Simulation summary

| Compound | Symmetry | System | Functional | Remark | Result | experiment |
|---|---|---|---|---|---|---|
| CrZn$_6$Ga$_6$ | C2/m, #12 | - | DFT-LDA | - | electronic density of states near the Fermi level (within about 0.4 eV) 0.439 states/eV per atom; spin polarisation in the vicinity of the Fermi level -7.62 %; largest atomic spin magnetic moment 2.308 μB | - |
| Ca$_2$Mg$_2$AgAu$_3$Zn$_2$ | C2, #5 | - | r2SCAN meta-GGA | - | ΔE$_f$ -0.5 eV/atom | - |
| ZrNI | - | sheet, on the lattice of UNI | PBEsol+SOC | - | ionization potential (IP) 5.7 eV | - |
| CaAg$_2$Si$_2$ | I4/mmm, #139 | (100) biaxial strain, ε = +1.2% | HSE06 hybrid DFT | - | V/N 20 A^3/atom | - |
| MnCo$_3$Ni$_{12}$ | P4/mmm, #123 | - | MEAM (force field) | - | incompressibility 191 GPa | - |
| Ta$_5$Mn$_4$Ni | P4/mmm, #123 | external pressure of 8 GPa | DFT-LDA | - | electronic density of states near the Fermi level (within about 0.2 eV) 0.579 states/eV per atom | - |
| InNiSb | F$\bar{4}$3m, #216 | - | HSE12s | - | electronic density of states near the Fermi level (within about 0.2 eV) 0.265 states/eV per atom; average band velocity magnitude at E$_F$ 9.385 10⁵ m/s | - |
| MnCo | Pm$\bar{3}$m, #221 | - | rSCAN | - | electronic density of states near the Fermi level (within about 0.2 eV) 0.777 states/eV per atom; average band velocity magnitude at E$_F$ 3.684 10⁵ m/s; spin polarisation in the vicinity of the Fermi level 73.30 %; largest atomic spin magnetic moment 3.165 μB | - |
| ZnMgSe$_2$ | Pmc2$_1$, #26 | - | DFT (PBEsol) | - | incompressibility 56 GPa | - |
| Ge$_2$Si | I4/mcm, #140 | - | r2SCAN meta-GGA | - | V/N 18 A^3/atom | - |
| changchengite (IrBiS) | - | - | HSE06 hybrid DFT | - | unit-cell parameter a 6.145 Å; calculated density 12.40 g cm⁻³; mean NN distance 2.503 Å; distance from sulfur to the closest atom in its first coordination shell 2.448 Å; maximum first-shell S–neighbour separation r$_{max}$ 2.612 Å | a = 6.143 Å, density 12.41 g/cm³ (pyrite type, 298 K, ordered, X-ray density) |
| InGaAl8As4P6 | Pm | -1.5% biaxial strain in the (001) plane | TASK | doubtful | m$_e$* 0.33 m_0 | - |